First-principles data

At the HSE06 level, trigonal Ba₃SnTi₂O₉ in P3̄m1 shows a calculated E_g of 4.10 eV. According to HSE06, monoclinic CsLiSnBr₄Cl₂ in C2 (-1% biaxial strain in the (001) plane) has a calculated E_g of 3.40 eV. According to LDA, tetragonal Hf₄CoAg in P4/mmm has a heat of formation of -0.22 eV per atom. At the HSE06 level, tetragonal Ta₂V in P4/nmm (on the lattice of Ta2Mo) (remark: without LO-TO splitting) shows an ω_max(Γ) of 239 cm-1. When unstrained C (diamond, Fd-3m) is measured, the electronic permittivity is 5.5 (table mostly at 300 K) and the refractive index is 2.41 (at 600 nm). When unstrained C (graphite, P63/mmc) is measured, the size of the birefringence is 0.5 (single crystal). At the PBEsol level, cubic C (carbon) in Fd3̄m (+1.2% uniaxial strain along [111]) shows a wavenumber of the lowest-lying optical phonon at the Brillouin zone centre (negative if imaginary) of 1270 cm-1, a mean electronic dielectric constant ε_∞ of 5.815, a long-wavelength index of refraction (isotropic average) of 2.412 and a birefringence (n_e − n_o) of 0.031. At the HISS level, tetragonal MgCd₅Zn₄Sn₂ in I4/mmm shows a calculated E_g of 0.00 eV. According to PBEsol, tetragonal Ta₂Cr in P4/nmm (remark: without LO-TO splitting) has an ω_max(Γ) of 295 cm-1. According to HSE06, Bi2O2Se in I4/mmm (+3% biaxial strain in the (100) plane, other dimensions held) has a calculated E_g of 0.81 eV. According to SOGGA, ZrGa2 in P6/mmm (+3% shear strain between [0001] and [11-20]) (remark: without LO-TO splitting) has an ω_max(Γ) of 303 cm-1. In experiments on LuVO4 (I41/amd) at ambient pressure, the volume is 12.80 Å³/atom (298 K, diffraction). According to LDA, zircon-type LuVO4 in I41/amd (at 6 GPa) has a V/N of 11.8 Å³/atom. According to r2SCAN+rVV10, hexagonal ZrPt₆Si₄ in P6̄m2 has a V/N of 15.1 Å³/atom. According to HSE06, rhombohedral YAsO₃ in R3m has a calculated E_g of 5.58 eV. At the DD-r2SCANH level, trigonal LiMgTeI in P3m1 shows a calculated minimum direct band gap of 4.392 eV. At the HSE06 level, Sn2Sb3As3 in Fmm2 shows a heat of formation of 0.02 eV per atom. According to LDA, Sr2ScRuO6 in Fm-3m (remark: not the ground state; doubtful) has a V/N of 12.2 Å³/atom. At the PBEsol level, orthorhombic Al₃AsSb₂ in Imm2 shows a heat of formation of -0.20 eV per atom.